PET-OMat-S (machine-learned potential) run on BaNb₃O₆ [R3m], [0001] axis strained uniaxially by -0.5% finished: atomic volume = 13.0 Å³/atom [experiment: unstrained BaNb3O6 (R3m): volume = 13.19 Å³/atom (diffraction)]
Stillinger-Weber (force field) run on CdHgSSe [Pmm2], +3.6% biaxial strain in the (001) plane finished: atomic volume = 27.3 Å³/atom
PBE+D3(BJ) run on Ca₂P [R3̄m] finished: atomic volume = 32.7 Å³/atom
PET-MAD-S 1.6 (machine-learned potential) run on Ni₂CuSn [Fm3̄m] finished: atomic volume = 13.0 Å³/atom [experiment: volume = 13.05 Å³/atom (diffraction)]
PBEsol run on LiBSiSe₄ [I4̄] finished: atomic volume = 21.4 Å³/atom
PET-MAD-S 1.6 (machine-learned potential) run on MgBi2O5 [Cmcm], at 3 GPa finished: atomic volume = 15.1 Å³/atom
SevenNet-l3i5 (machine-learned potential) run on HfTa2Nb2N5 [I4mm] finished: atomic volume = 11.2 Å³/atom
r²SCAN run on Al₂PAs [R3m], ε_biax = +1% in the (0001) plane finished: atomic volume = 22.1 Å³/atom